* monoclinic In7Sb25S48 [Cm], nonmagnetic calculation: HSE06+D3 calculated E_gap 1.77 eV
* monoclinic KLiZnP2O7 [P21/c]: HSE06 calculated E_gap 6.46 eV
* MnIrO4 [Cmmm]: HSE06 calculated E_gap 0.00 eV
* cubic Hf2TcIn [Fm-3m]: r2SCAN+rVV10 calculated E_gap 0.00 eV
* CdAsP [I212121]: HSEsol calculated E_gap 1.16 eV
* La4TaN5 [I4]: HSE06 calculated E_gap 0.00 eV
* monoclinic Ta2Nb2C3 [C2/m]: r2SCAN calculated E_gap 0.00 eV
* orthorhombic Nd2AgSe [Cmcm]: HSE06 (remark: 4f levels left out) calculated E_gap 0.00 eV
* orthorhombic K2SeO4 [Pnma]: HSE06 calculated E_gap 6.07 eV
* ilmenite-type ZnSnO3: DD-r2SCANH with spin-orbit coupling calculated E_gap 4.39 eV [experimental value: optical gap = 3.7 eV (at an unstated temperature, by optical absorption)]
* orthorhombic Tb3GaO6 [Cmc21]: HSE06 (remark: 4f levels left out) calculated E_gap 5.33 eV
* triclinic AuGa24B7N32 [P1]: HSE06 calculated E_gap 1.16 eV
* RbCu2I3 [Cmcm]: HSE06 calculated E_gap 3.58 eV
* hexagonal AlTi6GeN4 [P-6m2], nonmagnetic calculation: r2SCAN calculated E_gap 0.00 eV
* Cu12VAs3S16 [R3c]: an optimally tuned hybrid with spin-orbit coupling calculated E_gap 1.58 eV
* orthorhombic SnGeSe2 [Pmc21]: DD-RSH-CAM with spin-orbit coupling calculated E_gap 1.04 eV
* Ba3Nb4O12 [Im-3m]: HSE06 calculated E_gap 0.00 eV
* Cu2HgGeTeSe3 [Cm]: HSE06 calculated E_gap 0.48 eV
* rhombohedral Fe4CoGe2 [R-3m]: r2SCAN calculated E_gap 0.00 eV
* NaCuZrSe3 [Cmcm]: HSE06 calculated E_gap 0.93 eV [experimental value: NaCuZrSe3 (Pnma): optical gap = 1.0 eV (at an unstated temperature, by diffuse reflectance, on a powder)]
* monoclinic SrPbO2 [P21/m]: HSE06 calculated E_gap 3.18 eV
* rhombohedral Ba4SnRu3O12 [R-3m]: HSE06 calculated E_gap 1.52 eV
* hexagonal TlScS2 [P63/mmc]: HSE06 calculated E_gap 1.43 eV [experimental value: band gap = 1.51 eV (optical)]
* monoclinic Tl2Zr3Se6 [C2/m]: HSE06 calculated E_gap 0.00 eV